Computed values

* half-Heusler MnPtSn (F4̄3m): GGA-PBEsol formation enthalpy -0.23 eV per atom
* grossular (Ca₃Al₂Si₃O₁₂): AM05 bulk modulus K 158 GPa; vs expt.: bulk modulus = 167 GPa (isothermal)
* RhGa3 (P42/mnm): DFT-LDA atomic volume 16.6 Å3/atom; vs expt.: RhGa3 (Cmc21): volume = 15.56 Å³/atom (diffraction)
* cubic Mg₂Ge, at the r²SCAN equilibrium geometry: r2SCANh calculated smallest direct gap 2.04 eV; vs expt.: smallest direct gap = 1.64 eV
* black orthorhombic CsPbI₃: HSEsol formation enthalpy -1.11 eV per atom; vs expt.: formation enthalpy = -538.9 kJ/mol, or -1.117 eV/atom (solution calorimetry in DMSO)
* K₃SmGa₃B₁₂S₁₂I (P6₃22): HSEsol lattice parameter along the a axis 12.865 Å, c-axis lattice parameter 9.214 Å; vs expt.: a = 12.921, c = 9.318 Å (293 K, diffraction)
* NbFeSb half-Heusler: revPBE+D3 calculated smallest direct gap 1.26 eV
* TlTiO(PO₄) (Pna2₁): PBE0 formation enthalpy -2.48 eV per atom
* Cs₂CdGe₃S₈ (P2₁2₁2₁): vdW-DF-cx atomic volume 27.7 Å3/atom; vs expt.: volume = 28.32 Å³/atom (293 K, diffraction)
* Ru2Ge3 (P-4c2): r2SCAN0 lattice parameter along the a axis 5.683 Å, c-axis lattice parameter 9.184 Å; vs expt.: a = 5.67, c = 9.184 Å (diffraction)
* BaCuB₂O₅ (C2): HSE06+D3 Cu spin moment 0.75 Bohr magnetons
* In₂BP₃O₁₂ (P6₃/m): HSE06+D3 atomic volume 12.4 Å3/atom; vs expt.: volume = 12.42 Å³/atom (293 K, diffraction)
* CsCl-type TmZn: optB86b-vdW single-crystal elastic constant C33 100 GPa, single-crystal elastic constant C44 49.2 GPa, single-crystal elastic constant C66 49.2 GPa; vs expt.: C44 = 52.2 GPa (300 K)
* EuPO4 (P21/c): r2SCANh magnetic moment 1.00 μB per atom
* Y₅Sn₃ (P6₃/mcm): vdW-DF-cx magnetic moment 0.00 μB per atom
* zinc-blende InP (F-43m): PBE0 electronic dielectric constant 8.92; vs expt.: electronic permittivity = 9.61 (zincblende, from oscillator fit, infrared reflectance)